DFT results

D022 TaAl$_3$ (space group #139), +1% equibiaxial strain in (001) | MACE-MPA-0 (machine-learned potential) | E$_{strained}$ − E$_{unstrained}$ 3.479 meV atom⁻¹ | avg. in-plane stress (+ = tension) 3.564 GPa
PdCd$_2$Ga (space group #69) | hybrid DFT (HSE06) | formation enthalpy -0.30 eV per atom
Ag2TlBiCl6 (space group R3), +3% biaxial strain in the (0001) plane, other dimensions held | DFT (PBEsol) (remark: without LO-TO splitting) | highest optical phonon frequency at Γ 246 cm-1
SrCuSi (space group #187), in the SrGaSi lattice | DFT (r2SCAN) | N(E) within ~0.2 eV of E$_F$ 0.580 states/eV per atom | Fermi velocity averaged over the Fermi surface 5.103 10⁵ m/s | Drude plasma energy ħω_p averaged over directions 4.733 eV | Drude ħω_p (ab-plane component) 5.638 eV | free-carrier plasma energy in the c direction 1.900 eV | orientation-averaged ρλ product 14.97 10⁻¹⁶ Ω m²
InAl$_2$B$_2$As$_5$ (space group #160) | r²SCAN+D3(BJ)-ATM+SOC (remark: doubtful: it includes the strain energy of another functional's geometry) | formation enthalpy -0.07 eV per atom
Mg4Si3GeN8 (space group P1), +2.4% uniaxial strain along [010] | DFT (PBEsol) | E$_{strained}$ − E$_{unstrained}$ 4.460 meV atom⁻¹ | applied uniaxial stress (σ > 0 for tension) 5.523 GPa
Hf$_2$Zr$_2$Co$_4$ZnCd (space group #5) | HISS+SOC | N(E) within ~0.4 eV of E$_F$ 0.376 states/eV per atom | ΔH$_{mix}$ relative to HfZrCo$_2$Zn (Imm2) and HfZrCo$_2$Cd (Imm2) -6.130 meV atom⁻¹
BaSr$_3$Ag$_4$Se$_6$ (space group #8) | hybrid DFT (HSE06) | mean Ba–neighbor distance (11 nearest neighbors) 3.515 Å | mean Sr–neighbor distance (11 nearest neighbors) 3.411 Å
hexagonal MoSi$_2$ | PET-OMAD-S (machine-learned potential) (remark: without LO-TO splitting) | highest optical phonon frequency at Γ 403 cm-1 [measured: MoSi2 (I4/mmm): highest zone-centre phonon = 440 cm⁻¹ (Raman scattering)]
Na2AgAsTe4 (space group I-4) | r²SCAN+D3(BJ) | formation enthalpy -0.37 eV per atom
InAlBP$_3$ (space group #31) | PET-OMAD-S (machine-learned potential) (remark: without LO-TO splitting) | highest optical phonon frequency at Γ 675 cm-1
Sc$_2$TiInO (space group #123) | SevenNet-0 (machine-learned potential) (remark: doubtful: it relaxed to a cell whose proportions differ from the given one's by over 8%) | formation enthalpy -1.44 eV per atom
NaInS$_2$ (space group #156) | MGGAC (remark: doubtful) | m$_h$* (harmonic average over directions) 0.806 m_0
YAl$_2$ScO$_6$ (space group #1) | SevenNet-0 (machine-learned potential) | average volume per atom 11.5 Å3/atom
B$_3$P$_2$Sb (space group #115) | r²SCAN+SOC | average volume per atom 13.6 Å3/atom
NaAlPH (space group #186), pressurized to 7.5 GPa | AK13 | direction-averaged optical dielectric constant 4.617 | long-wavelength refractive index n$_∞$ averaged over polarisation directions 2.149 | optical anisotropy Δn (n$_e$ − n$_o$) -0.402
Ca$_2$ScO$_3$Cl (space group #129) | DFT (PBEsol) | m$_h$* (harmonic average over directions) 1.564 m_0
InGaS$_2$ (space group #31), [010] axis strained uniaxially by -1.6% | DFT (PBEsol) (remark: doubtful: it relaxed to a cell whose proportions differ from the given one's by over 8%; without LO-TO splitting) | highest optical phonon frequency at Γ 362 cm-1
Hf2Ti2Ru (space group R-3m), on the lattice of Ti2Nb2Ru | MACE-MPA-0 (machine-learned potential) (remark: without LO-TO splitting) | highest optical phonon frequency at Γ 242 cm-1
LaMg$_2$Zn$_2$ (space group #139), in the SrMg$_2$Zn$_2$ lattice | hybrid DFT (HSE06) | calculated E$_{gap}$ 0.00 eV
HfSi$_3$C$_4$ (space group #160) | PET-OMAD-S (machine-learned potential) (remark: doubtful: the cell is unstable against strain in DFT) | elastic stiffness constant C$_{11}$ 363.6 GPa | elastic stiffness constant C$_{12}$ 108.8 GPa | elastic stiffness constant C$_{13}$ 75.84 GPa | elastic stiffness constant C$_{33}$ 430.5 GPa | elastic stiffness constant C$_{44}$ -21.44 GPa
SrZnP (space group C2/m) | DFT (PBEsol) (remark: without LO-TO splitting) | highest optical phonon frequency at Γ 261 cm-1
TiPdAl (space group P63/mmc) | hybrid DFT (HSE06) | N(E) within ~0.2 eV of E$_F$ 0.457 states/eV per atom
AcCuOTe (space group P4/nmm) | DFT (r2SCAN) | a 4.291 Å | c lattice constant 9.487 Å | theoretical density 8.255 g/cm3 | average distance from each atom to its closest neighbor 2.571 Å | smallest first-neighbour distance of tellurium 2.658 Å | longest Te bond length in the first coordination shell 2.658 Å
Y$_3$Ru$_2$Au (space group #123), [100] axis strained uniaxially by +3% | DFT (r2SCAN) (remark: without LO-TO splitting) | highest optical phonon frequency at Γ 215 cm-1
CsH$_2$N (space group #11) | DFT (PBEsol) | average distance from the Cs site to its 11 nearest neighbors 3.188 Å
InAl$_3$AsSb$_3$ (space group #160) | hybrid DFT (HSE06) | formation enthalpy -0.31 eV per atom
Pb$_2$SSe (space group #166) | PBEsol on HSE06 bands with spin–orbit coupling | 300 K electron mobility averaged over x, y and z 610.0 cm²/Vs | μ$_n$ (⊥ c, T = 300 K) 616.8 cm²/Vs | mobility of electrons parallel to the c axis at T = 300 K 596.3 cm²/Vs | hole mobility at 300 K averaged over x, y and z 606.4 cm²/Vs | in-plane (ab) hole mobility at 300 K 614.1 cm²/Vs | mobility of holes in the c direction at 300 K 591.2 cm²/Vs
ZnSnCl$_6$ (space group #148) | HSE06+BSE | binding energy of the lowest Q = 0 exciton 0.525 eV | spectral position of the lowest-energy bright exciton 2.628 eV | n(589 nm) with excitonic effects 2.240
w-BN (space group P63mc), -1.5% uniaxial strain along [11-20] | DFT (r2SCAN) | mean transverse strain ε$_{trans}$ 0.138 %
HfZrZnGa (space group #22) | HISS | calculated E$_{gap}$ 0.00 eV
Zr$_3$N$_2$ (space group #166), [1-100] axis strained uniaxially by +1.2% | DFT (PBEsol) | N(E) within ~0.2 eV of E$_F$ 0.544 states/eV per atom | E$_{strained}$ − E$_{unstrained}$ 1.482 meV atom⁻¹ | applied uniaxial stress (σ > 0 for tension) 3.215 GPa